formula	symmetry	case	measured	theory	remark	result
orthorhombic CsRbPdGe2	Pmma, orthorhombic	-	-	r²SCAN+rVV10	-	atomic volume 33.3 Å^3/atom
tetragonal BaSiP2	I-42d, tetragonal	-	-	r²SCAN+rVV10	-	atomic volume 24.4 Å^3/atom
orthorhombic ZnGe2I6	Fdd2, orthorhombic	-	-	r²SCAN+rVV10	-	calculated band gap Eg 2.41 eV
WTeO6	R-3	-	-	HSE	-	calculated minimum vertical gap between the valence and conduction bands 4.00 eV; calculated E_gap with SO coupling 3.47 eV
cubic lanthanum(III) oxide	-	-	La2O3 (hexagonal, P-3m1): linear thermal expansion coefficient = 11.9 10⁻⁶/K	r²SCAN, quasi-harmonic to first order	-	mean linear thermal expansion coefficient at 300 K from r2SCAN 7.5 ×10⁻⁶ K⁻¹; r²SCAN mean coefficient of linear thermal expansion (CLTE) between 300 and 1000 K 8.3 ×10⁻⁶ K⁻¹; r2SCAN Grüneisen parameter γ at 300 K 1.35; thermal pressure coefficient αK_T at 300 K calculated with r²SCAN 2.62 MPa/K
SnTe	Pnma	(100) surface	-	r²SCAN	-	E_vac − E_VBM 4.44 eV
monoclinic monocalcium aluminate	P2_1/m, monoclinic	-	-	PBEsol, at the ground state's structure	-	predicted Ce³⁺ 5d level position below the host CBM 0.98 eV
tetragonal BaLaZr3Ru2SnS	P4/nmm, tetragonal	-	-	r²SCAN	-	bulk modulus 80 GPa
GaB6	R-3m	-	-	r²SCAN	-	heat of formation 0.14 eV atom⁻¹
monoclinic BeGe20Si10N40	Pm, monoclinic	(10-1) surface plane	-	r²SCAN	may be polar	surface formation energy 2.08 J/m^2
Zr30BeIn4CBi18	P31m	-	-	r²SCAN	-	energy relative to competing phases 29 meV/atom; cohesive energy Ec 4.78 eV atom⁻¹; density of states at the Fermi level 0.43 per eV per atom
monoclinic NdYBI2Br6	C2, monoclinic	-	-	r²SCAN	4f levels left out	calculated band gap Eg 2.80 eV
V6CN	P-1	dilute Cu solute	-	r²SCAN	-	solution energy of Cu 2.04 eV; solution enthalpy ΔH_sol of Cu at the solid solubility limit 2.04 eV; volume change per Cu solute atom 0.8 Å^3; heat of solution at saturation minus that from the element 0.00 eV
ThNpO4	Fd-3m	-	-	r²SCAN	-	maximum local moment m_max 2.69 μB; magnetisation μ0M 0.42 T; energy of the lowest non-ferromagnetic order relative to the ferromagnetic state 3 meV per magnetic atom
hexagonal Zr3Pt2N2	P6_3/mmc, hexagonal	-	-	r²SCAN	-	atomic volume 15.1 Å^3/atom
Zr2N2Te	P42/nmc	-	-	r²SCAN	-	mass per unit volume 5.71 g cm⁻³; energy relative to competing phases -60 meV/atom; cohesive energy Ec 6.29 eV atom⁻¹
cubic Ba2HfOsO6	Fm-3m, cubic	-	-	r²SCAN	-	maximum local moment m_max 0.99 μB; magnetisation μ0M 0.17 T; absolute value of the spin polarization at EF 100 %; energy of the lowest non-ferromagnetic order relative to the ferromagnetic state 74 meV per magnetic atom
hexagonal La3O	P6_3/mcm, hexagonal	-	-	r²SCAN, with faces that a learned potential relaxed and DFT didn't	-	formation energy of a 5 nm nanoparticle from MLIP-relaxed slabs (no DFT relaxation) -1.231 eV atom⁻¹
monoclinic Ag7Nb8O24	Pm, monoclinic	-	-	r²SCAN	-	heat of formation -2.12 eV atom⁻¹
monoclinic Ti2Nb3O7(PO4)3	P2/c, monoclinic	-	-	r²SCAN	-	atomic volume 11.5 Å^3/atom
phenakite-type beryllium phosphorus nitride	-	(10-10) surface plane	-	r²SCAN+rVV10	-	surface formation energy 2.75 J/m^2
orthorhombic NaLaTa2O7	Imma, orthorhombic	-	-	r²SCAN	-	G 105 GPa; elastic modulus (E) 259 GPa
orthorhombic Li2Tl2GeS4	C222, orthorhombic	-	-	r²SCAN	-	heat of formation -0.84 eV atom⁻¹
Mn2C	I4/m	-	-	a learned potential, on slabs that it relaxed and DFT didn't	-	Wulff-averaged surface energy from slabs optimized by a machine learning interatomic potential without DFT relaxation 1.49 J/m^2; relative area of the predominant {hkl} family on the equilibrium crystal shape (ECS), from MLIP-optimized slabs without DFT reoptimization 44 %; flatness of the equilibrium crystal shape from slabs relaxed with a machine-learning potential rather than DFT 1; elongation of the equilibrium crystal shape from slabs relaxed with a machine-learned potential rather than DFT 1.04; sphericity Ψ of the Wulff construction from slabs optimized with a machine-learned interatomic potential and not with DFT 0.93
Zr3O3N2	C2/c	-	-	r²SCAN	-	magnetic moment per atom 0.00 μB/atom
FeReO5	C2/c	-	-	r²SCAN+U+rVV10	-	maximum local moment m_max 3.67 μB; magnetisation μ0M 0.00 T; energy of the lowest non-ferromagnetic order relative to the ferromagnetic state -232 meV per magnetic atom
CrB-type VB	Cmcm	-	volume = 9.43 Å³/atom (diffraction)	r²SCAN	-	atomic volume 9.0 Å^3/atom
rhombohedral Cu3WAsSe3	R3m, rhombohedral	-	-	r²SCAN	-	G 26 GPa; elastic modulus (E) 65 GPa
cubic Mg4B6O13	I-43m, cubic	-	-	a calculation of effective masses (r²SCAN on HSE06's structure, without spin-orbit coupling)	-	VB1–VB2 splitting at the VBM 0.23 eV
cubic Sr16PdTi15O48	Fm-3m, cubic	-	-	HSE	-	calculated band gap Eg 3.39 eV
orthorhombic Fe3AlSi2P	Pmma, orthorhombic	-	-	r²SCAN	the magnetic order is undecided	magnetic moment per atom 0.00 μB/atom
orthorhombic SrCa2B12O21	Pmn2_1, orthorhombic	-	-	r²SCAN	-	calculated band gap Eg 7.16 eV